Crystal & Symmetry & Case & experiment & Method & Remark & Result \\
\hline
Ag1 Cu1 F3 & Pm$\bar{3}$m & - & - & LDA & - & mean density of states in a window of roughly ±0.2 eV centred on E$_{F}$ 0.324 states/eV per atom \\
RuAl3 & P63/mmc & - & - & RPA@r²SCAN & - & ΔH$_{f}$ -0.54 eV atom⁻¹ \\
As5 B1 Ga2 In2 & Cm & -1% uniaxial strain along [100] & - & PBEsol & - & E$_{strained}$ − E$_{unstrained}$ 0.894 meV atom⁻¹; uniaxial stress σ (positive in tension) -1.236 GPa \\
Hf$_{2}$SnC MAX phase & - & - & - & LDA & - & mean density of states in a window of roughly ±0.2 eV centred on E$_{F}$ 0.373 states/eV per atom \\
ε-NbN & P6$_{3}$/mmc & at 1.5 GPa & NbN (Fm-3m) at ambient pressure: volume 10.50 Å³/atom (diffraction) & PBEsol & - & mean atomic volume 10.5 Å3/atom \\
Ge1 O4 Zr1 & P4/nbm & +2% biaxial strain in the (001) plane & - & HSE06 & - & average electron effective mass 1.53 m_e \\
Ag2HgPbS2Te2 & Aem2 & - & - & PBEsol & - & ΔH$_{f}$ -0.06 eV atom⁻¹ \\
Sc3Co4Zn & R-3m & - & - & PBEsol & - & mean density of states in a window of roughly ±0.2 eV centred on E$_{F}$ 0.528 states/eV per atom \\
Ir7Ni2 & P-31m & - & - & r2SCAN & - & density ρ 19.95 g/cm3; mean nearest-neighbor separation 2.632 Å; a-axis length 4.654 Å; length of lattice vector c 6.490 Å; Ir-site bond length averaged over the 12 nearest neighbours 2.679 Å \\
Cs2CaMn2Te4 & C2/m & - & - & HSE06 & not the ground state & largest atomic spin magnetic moment 4.488 Bohr magnetons \\
Ag5 In2 Sn2 & P$\bar{3}$m1 & at 0.5 GPa & - & PET-OMat-S (machine-learned potential) & - & mean atomic volume 21.7 Å3/atom \\
Ruddlesden-Popper Sr2TiO4 & I4/mmm & +0.5% biaxial strain in the (001) plane & - & vdW-DF-cx & - & hole conductivity effective mass (directional harmonic mean) 1.450 m_e; E$_{strained}$ − E$_{unstrained}$ 0.454 meV atom⁻¹; mean biaxial stress (tension positive) 1.369 GPa \\
Cu1 Pt1 Sr1 Zn1 & R3m & - & - & HSE06 & - & ΔH$_{f}$ -0.55 eV atom⁻¹ \\
La4Bi3Te & P2/c & +1% biaxial strain in the (100) plane, other dimensions held & - & HSE06 & - & calculated VBM–CBM gap 0.00 eV \\
Ga1 Mg1 Pd2 & Fm$\bar{3}$m & - & - & r2SCAN & - & c$_{44}$ 69.31 GPa; Poisson's ratio ν$_{H}$ in the Hill approximation 0.389 \\
ordered Hf$_{2}$CoAs$_{0.75}$P$_{0.25}$ & Cm & - & - & HSE06 & - & calculated VBM–CBM gap 0.00 eV \\
ordered CaBiO$_{2}$I$_{0.25}$Br$_{0.75}$ & Cm & -1% biaxial strain in the (010) plane & - & MACE-MPA-0 (machine-learned potential) & - & mean atomic volume 21.0 Å3/atom \\
N1 O2 Pb1 Ta1 & P4/mmm & - & - & PBEsol & - & Debye temperature from elastic wave velocities 451.9 K \\
C$_{6}$H$_{14}$P$_{4}$O$_{4}$Te$_{2}$ & P$\bar{1}$ & - & - & TASK & doubtful & hole conductivity effective mass (directional harmonic mean) 2.752 m_e \\
Au2 Ni1 & Cmcm & - & - & WC & doubtful: it includes the strain energy of another functional's geometry & relative energy E$_{rel}$ (reference: I4/mmm ordering) 29.01 meV atom⁻¹ \\
ordered NiAl$_{0.5}$In$_{0.5}$ & Pmma & +1.2% shear strain between [010] and [100] & - & PBEsol & - & mean density of states in a window of roughly ±0.4 eV centred on E$_{F}$ 0.471 states/eV per atom; E$_{strained}$ − E$_{unstrained}$ 0.344 meV atom⁻¹; stress in shear 0.614 GPa \\
Au12 In3 Sn1 & P4/mmm & - & - & HSE06 & - & calculated VBM–CBM gap 0.00 eV \\
Ca1 O5 Pd1 Sr2 & Immm & - & - & r2SCAN & - & ΔH$_{f}$ -2.19 eV atom⁻¹ \\
Sc4PAsBi2 & P2/m & -3% biaxial strain in the (010) plane & - & PBEsol & - & mean atomic volume 21.6 Å3/atom \\
La5As4Sb & I4/mmm & +0.75% biaxial strain in the (001) plane & - & r2SCAN & - & mean atomic volume 31.3 Å3/atom \\
Bi1 Sb1 Sc2 Se6 & Cm & - & - & HSE06+D3(BJ) & - & average electron effective mass 0.42 m_e \\
Hg2 S3 Zn1 & P$\bar{3}$m1 & - & - & rVV10 & - & mean density of states in a window of roughly ±0.2 eV centred on E$_{F}$ 0.419 states/eV per atom \\
Br3 Pb1 Tl1 & Pm$\bar{3}$m & - & - & HSE06 & - & calculated minimum direct energy gap 2.248 eV; total energy with respect to the Pnma structure 85.95 meV atom⁻¹ \\
C$_{6}$H$_{2}$B$_{2}$Cl$_{2}$Se$_{4}$ & P$\bar{1}$ & at 2 GPa & - & rVV10 & - & calculated minimum direct energy gap 2.568 eV \\
Ca1 O3 Zn2 & Immm & - & - & HSE06 & - & average electron effective mass 0.31 m_e \\
Al6 Mg1 Sc1 & P4/mmm & - & - & PBEsol & without LO-TO splitting & maximum zone-center phonon frequency (no LO-TO splitting) 322 1/cm \\
Pt1 W3 & Pm$\bar{3}$n & on the lattice of V3Pt & - & r2SCAN & - & calculated VBM–CBM gap 0.00 eV \\